Calculated properties

compound & symmetry & theory & E$_{form}$ [eV/atom] & expt. \\
\hline
RhPd8B & P-31m & r2SCAN & -0.1 & - \\
AlBa$_{3}$GeF$_{5}$ & No. 166 & r2SCAN & -3.2 & - \\
L12 InPt$_{3}$ & - & r2SCAN & -0.4 & - \\
Al$_{2}$Tc$_{2}$GeSi & No. 5 & r2SCAN & -0.5 & - \\
Tm-Pd-Cd compound Tm$_{5}$Pd$_{2}$Cd & No. 140 & r2SCAN & -0.6 & - \\
calcium lanthanum platinum germanide CaLa$_{2}$PtGe$_{2}$ & No. 62 & r2SCAN & -1.0 & - \\
antiperovskite InLa$_{3}$C & - & r2SCAN & -0.5 & - \\
Ca-Mg-Pd compound CaMg$_{2}$Pd & No. 63 & r2SCAN & -0.5 & - \\
cesium barium bismuth fluoride CsBaBiF$_{6}$ & No. 63 & r2SCAN & -3.2 & - \\
barium gadolinium aluminum oxide Ba$_{2}$GdAlO$_{5}$ & No. 11 & r2SCAN & -3.3 & - \\
barium monosilicide (BaSi) & No. 63 & r²SCAN+rVV10 & -0.6 & formation enthalpy -100.2 kJ/mol, or -0.5193 eV/atom (powder, Knudsen effusion vapour pressures) \\
zirconium nickel phosphide ZrNi$_{2}$P$_{2}$ & No. 164 & r2SCAN & -1.0 & - \\
Mg-Ir-Tl-Sn compound Mg$_{3}$Ir$_{8}$Tl$_{4}$Sn$_{3}$ & No. 123 & r2SCAN & -0.1 & - \\
Eu-Pd-In compound Eu$_{2}$Pd$_{2}$In & No. 15 & r2SCAN & -0.8 & - \\
Mn3Fe6Ga3Ge2 & P-6m2 & r2SCAN & 0.0 & - \\
NaOH & Pbcm & r2SCAN & -1.4 & NaOH (rhombic, Cmcm): formation enthalpy -425 kJ/mol (298 K) \\
lanthanum nickel antimonide LaNiSb & No. 194 & r²SCAN+rVV10 & -1.0 & - \\
K-Ba-Sr-Ir compound KBaSrIr & No. 156 & r2SCAN & -0.1 & - \\
barium lanthanum nickel nitride BaLaNi$_{2}$N$_{2}$ & No. 31 & r2SCAN & -0.8 & - \\
cesium iron phosphide CsFe$_{2}$P$_{2}$ & No. 139 & PBE & -0.5 & - \\
bismuth dioxide (BiO$_{2}$) & No. 164 & PBE & -0.7 & - \\
CsBa2PtAg5 & P-6m2 & r2SCAN & -0.2 & - \\
Rh-Ga-Al compound Rh$_{2}$GaAl & No. 225 & r2SCAN & -0.9 & - \\
InLiSiO$_{4}$ olivine & - & r2SCAN & -2.5 & - \\